{"compound": "Sr4TiGeO8", "space_group": "Cmmm", "system": "on the lattice of Sr4SiGeO8", "method": "r2SCAN", "remark": "doubtful", "m_e* [m_0]": 1.62}
{"compound": "ordered NiZr0.5Ti0.5", "space_group": "C2/m", "system": "at a pressure of 2.5 GPa", "method": "MACE-MPA-0 (machine-learned potential)", "cell volume per atom [Å³ per atom]": 15.1}
{"compound": "TaAsS", "space_group": "P4/nmm", "method": "MACE-MPA-0 (machine-learned potential)", "remark": "without LO-TO splitting", "maximum zone-center phonon frequency (no LO-TO splitting) [1/cm]": 275}
{"compound": "Au3Ba6Sb2As", "space_group": "C2/c", "method": "r2SCAN", "E − E(Immm ordering) [meV/atom]": -0.058}
{"compound": "MgCdZn4O6", "space_group": "P3", "system": "+1.5% biaxial strain in the (0001) plane", "method": "evGW@r²SCAN", "calculated direct band gap [eV]": 3.276}
{"compound": "rutile-type WO2", "system": "at a pressure of 1.5 GPa", "method": "optB88-vdW", "cell volume per atom [Å³ per atom]": 11.2, "measured": "WO2 (P21/c) at ambient pressure: volume 11.09 Å³/atom (diffraction)"}
{"compound": "TiLa2CaP4", "space_group": "P2/m", "system": "keeping the CaY2TiP4 lattice", "method": "HSE06", "DOS within ~0.2 eV of E_F [states/eV per atom]": 0.111}
{"compound": "C5H4F2OS2", "space_group": "C2/c", "method": "HSE06+D3(BJ)", "lowest q = 0 optical phonon frequency ν_opt (minus sign if imaginary) [1/cm]": 46.21}